Computed values

Crystal	Space group	Case	experiment	Functional	Remark	Calculated E_g [eV]
trigonal MgZn5Te6	P3m1, No. 156	-	-	PBE0@PBE	-	2.92
SrRuFeO6	P-31c	-4.5% biaxial strain in the (0001) plane, other dimensions held	-	HSE06	-	1.78
monoclinic BaZrPbO5	C2/c, No. 15	-	-	HSE06	-	2.78
C4H6N2Te2Ge	Pmmn	-	-	HSE06+D3(BJ)	-	3.56
Zr4FeNiSb2	Pm	on the lattice of Zr4FeNiAs2	-	MS2	-	0.00
orthorhombic ordered In0.75Ga0.25As	Amm2, No. 38	+4.5% biaxial strain parallel to (001), zero out-of-plane strain	unstrained In0.75Ga0.25As (alloy, F-43m): band gap = 0.57 eV (13 K, photoluminescence)	PBEsol+D3	-	0.00
tetragonal WIr2Co	I4/mmm, No. 139	-	-	HSE06	-	0.00
rhombohedral V3Al2C2N3	R3m, No. 160	-	-	TASK	-	0.00
hexagonal LaGdNi4Ga2	P-6m2, No. 187	-	-	PBEsol	-	0.00
4H-ZnS	P63mc	+0.5% biaxial strain in the (11-20) plane	unstrained ZnS (4H, P63mc): band gap = 3.85 eV	HSE06	-	3.31
NaTi2O4	Pnma	-	-	HSE06	doubtful: the k-points may have missed a band edge, or a crossing of bands	0.00
C3H12AlN	R3m	at 3 GPa	-	rVV10	-	5.31